{"compound": "monoclinic Ge₄Si", "space_group": "C2/m, monoclinic", "method": "GFN1-xTB (tight binding)", "calculated smallest direct gap [eV]": 0.660, "experiment": "Si0.2Ge0.8 (hexagonal (lonsdaleite, 2H) random alloy, P63/mmc): band gap = 0.57 eV (nanostructure, 4 K, photoluminescence)"}
{"compound": "hexagonal chromium disilicide", "method": "GGA-PBEsol", "calculated smallest direct gap [eV]": 0.499, "experiment": "smallest direct gap = 0.67 eV (optical absorption)"}
{"compound": "hexagonal InHfN₂F", "space_group": "P6̄m2, hexagonal", "method": "GW (G0W0@PBE)", "calculated smallest direct gap [eV]": 1.083}
{"compound": "tetragonal Ba₂SeS", "space_group": "P4/mmm, tetragonal", "method": "B3PW91", "calculated smallest direct gap [eV]": 3.331}